Calculated properties

K4InBrCl4 (Cm), (001)-plane biaxial strain: +2.4%, cell clamped out of plane by DFT-PBEsol (remark: doubtful) → conduction-band effective mass 0.65 mₑ
MgSnP2O8 (C2/m), +1% biaxial strain in the (010) plane, other dimensions held by DFT-HSE06 → computed band gap 4.87 eV
NaCuSe (Cmme), (001)-plane biaxial strain: +2%, cell clamped out of plane by DFT-HSE06 → computed smallest direct gap 3.289 eV, 50th-percentile optical transition energy 6.043 eV
Y3Au2Al7 (R-3m) by DFT-PBEsol → enthalpy of formation -0.62 eV atom⁻¹
HfWSi2C4 (P3m1), P3m1 order with 20% unlike pairs by DFT-PBEsol → mean density of states in a window of roughly ±0.4 eV centred on E_F 0.361 states/eV per atom
Nb5MoRu4 (P4/mmm) by DFT-r2SCAN → mean density of states in a window of roughly ±0.2 eV centred on E_F 1.060 states/eV per atom
Cd5Hg2STe6 (Cm), +2.4% biaxial strain in the (001) plane by AM05 (remark: doubtful: the gap is so narrow that the bands may be crossed or inverted) → computed smallest direct gap 0.092 eV
TiTe2 (P63/mmc) by rev-vdW-DF2 → computed band gap 0.00 eV [experimental value: TiTe2 (P-3m1): band gap = 0 eV (metallic, no gap)]
MgNiPt3S5O3 (Cm) by r²SCAN+rVV10 → mean density of states in a window of roughly ±0.4 eV centred on E_F 0.382 states/eV per atom
orthorhombic PVO4 (Cmcm), 90° spiral magnetic order by DFT (LDA) → net magnetization 0.00 μB/atom
ordered Hg0.5Mg0.5Te (R3m) by GW (G0W0@PBEsol) → computed band gap 0.75 eV
Na2AgTlF6 (R3), under an applied pressure of 7.5 GPa by DFT-HSE06 → lattice parameter a 5.754 Å, cell parameter along the c axis 13.93 Å, crystal density 5.891 g/cc, mean nearest-neighbor separation 2.156 Å, shortest Tl–neighbor distance in the first coordination shell 2.116 Å, longest Tl–X distance (X = first-shell neighbor) 2.189 Å
MgZn3SeTe3 (R3m) by evGW0@r²SCAN → computed band gap 2.84 eV
zirconium germanate (ZrGeO4) (I41/a) by GLLB-SC → conduction-band effective mass 0.90 mₑ
C10H6B2F4N4 (C2/m) by rVV10 → conduction-band effective mass 3.50 mₑ
RuCuAl4 (P4/mmm), +1.5% equibiaxial strain in (001) by DFT-PBEsol → mean density of states in a window of roughly ±0.2 eV centred on E_F 0.445 states/eV per atom, average in-plane stress (tensile positive) 2.434 GPa